AsP (11-20) (space group R3m, #160), 16.3-Å-thick slab by DFT (LDA) => electron work function 5.04 eV
WC-type NbN (11-20), 8.8-Å-thick slab by DFT (PBE) => electron work function 3.63 eV [observed: NbN (phase not stated): work function = 3.92 eV]
baddeleyite-type TiO2 (space group P21/c), (001) surface, 10.0 Å film by DFT (PBE) => E_vac − E_VBM 7.62 eV [observed: TiO2 (P42/mnm): ionisation energy = 7.57 eV (single crystal, (001) face, UPS work function plus XPS valence-band edge)]
BAlN2, slab model of the (11-20) surface, slab thickness of about 9 Å, surface indexed in the ordered cell by DFT (PBEsol) => electron affinity 2.46 eV
ordered Ga0.6Al0.4As0.2Sb0.8 (space group Imm2, #44), neutral Ga-on-Al antisite (GaAl) (next to 2 As and 2 Sb), 50-atom supercell, referenced to the pure elements by DFT (PBEsol) => formation enthalpy 0.12 eV
ordered Zr0.5Ti0.5Te2 (space group P2/m, #10), freestanding sheet, 1 monolayer by PBE+D3(BJ) => ⟨dNN⟩ 2.799 Å, thickness d from the bottommost to the topmost atom 3.644 Å, length of lattice vector a 3.771 Å, lattice parameter b 6.578 Å
MnCo2 (0001) (space group P-3m1, #164), 11.9-Å-thick slab by DFT (PBE) (remark: doubtful: it includes the strain energy of another functional's geometry) => γ_surf 2.19 J m-2
Hg2Zn3S5 (space group R3m), (11-20) surface, 5.9 Å film by PET-OMat-S (machine-learned potential) => γ_surf 0.25 J m-2
TiNb2CN2 (space group I4mm) by MACE-MPA-0 (machine-learned potential) => stiffness matrix element C44 107.2 GPa
tetragonal Be12Ti, neutral Ti vacancy (VTi), 52 atoms per supercell by LAK => D(E) averaged from about 0.4 eV below to about 0.4 eV above EF 0.185 states/eV per atom
wurtzite GaP (space group P63mc, #186), neutral native Ga interstitial (Ga_i), in the gallium-rich limit, using a cell of 36 atoms by PET-OMat-S (machine-learned potential) => formation enthalpy 2.38 eV
TiZrCN (space group R3m, #160), neutral Ti vacancy (VTi), 28 atoms per supercell by DFT (LDA) => D(E) averaged from about 0.4 eV below to about 0.4 eV above EF 0.218 states/eV per atom
In3PAs2 (space group P3m1, #156), neutral P vacancy (VP), 24-atom supercell, referenced to the pure elements by SevenNet-l3i5 (machine-learned potential) => formation enthalpy 1.92 eV
scheelite-type ZrGeO4, neutral Zr vacancy (VZr), 24-atom supercell, referenced to the pure elements by DFT (PBE) (remark: doubtful: it includes the strain energy of another functional's geometry) => formation enthalpy 16.58 eV
demicheleite-(Cl) (BiSCl) (space group Pnma, #62), neutral S vacancy (VS), 24-atom supercell, referenced to the pure elements by MACE-MPA-0+D3(BJ) (machine-learned potential) (remark: doubtful: it relaxed to a cell whose proportions differ from the given one's by over 8%) => formation enthalpy 2.00 eV
ordered CoP0.5As0.5 (010) (space group Pmn21, #31), 15.6-Å-thick slab by DFT (PBE) => electron work function 4.57 eV
ZrW2 (space group Fd-3m, #227), substitutional Nb on the W site (NbW), site fraction 1/16 by optB88-vdW => D(E) averaged from about 0.4 eV below to about 0.4 eV above EF 0.552 states/eV per atom
WGeSn (space group C2/m), (100) surface, 13.0 Å film by DFT (PBEsol) => electron work function 4.42 eV
Zn2STe (space group P3m1) by DFT (PBEsol) => formation energy per atom -0.54 eV atom⁻¹
α-quartz GeO2 (0001), 9.5-Å-thick slab by DFT (r2SCAN) (remark: doubtful: it includes the strain energy of another functional's geometry) => γ_surf 1.15 J m-2
ordered In0.75Ga0.25Se (space group Cm, #8), freestanding sheet, 1 monolayer by HSE06@PBE => calculated band gap 2.29 eV
Hf4ZrTiN6 (space group C2/m) by DFT (PBE) => calculated band gap 0.00 eV
ordered Ti0.5Zr0.5O2 (space group P4/nbm, #125) by DFT (PBE) => density 5.250 g/cc, ⟨dNN⟩ 1.932 Å, length of lattice vector a 5.116 Å, c lattice constant 4.908 Å, mean Ti–neighbor distance (4 nearest neighbors) 1.877 Å [observed: Ti0.5Zr0.5O2 (orthorhombic, Pbcn): density = 5.15 g/cm³ (theoretical density from unit cell)]
ε-Au3In (100), 7.1-Å-thick slab by DFT (PBE) => D(E) averaged from about 0.2 eV below to about 0.2 eV above EF 0.480 states/eV per atom
tetragonal SnO, freestanding sheet, 4-layer-thick film by DFT (LDA) => E_vac − E_VBM 4.48 eV [observed: SnO (P4/nmm): ionisation energy = 4.65 eV (film, p-type, measured in air, photoelectron spectroscopy in air)]
Ga4Al2As5Sb (space group Pm, #6), substitutional Ge on the Sb site (GeSb), site fraction 1/4 by DFT (PBEsol) => calculated ε(lowest unoccupied) − ε(highest occupied) 0.000 eV
NaBi3 (space group Pm-3m, #221) by revTPSS => atomic volume 29.4 Å^3/atom
Mg2ZnO3 (001) (space group Immm, #71), 18.1-Å-thick slab by DFT (PBEsol) => E_vac − E_VBM 4.44 eV
Zn3SiGe2N6 (space group C2/m, #12), neutral Zn vacancy (VZn) (site 1 of 2), 36-atom supercell, referenced to the pure elements by DFT (r2SCAN) => formation enthalpy 2.40 eV
graphite (C) (space group P63/mmc, #194), neutral H at an interstitial site (H_i), 36-atom supercell, referenced to the pure elements by DFT (LDA) (remark: doubtful: it includes the strain energy of another functional's geometry) => formation enthalpy 1.18 eV
ordered In0.5Ga0.5P0.5Sb0.5 (space group P2221, #17), neutral P vacancy (VP), 32-atom supercell, referenced to the pure elements by DFT (r2SCAN) (remark: doubtful) => formation enthalpy 2.41 eV
W3MoSe8 (space group Pmm2), neutral W vacancy (site 3 of 3), 24-atom cell, from the pure elements by PBE+D3(BJ) => formation enthalpy 4.92 eV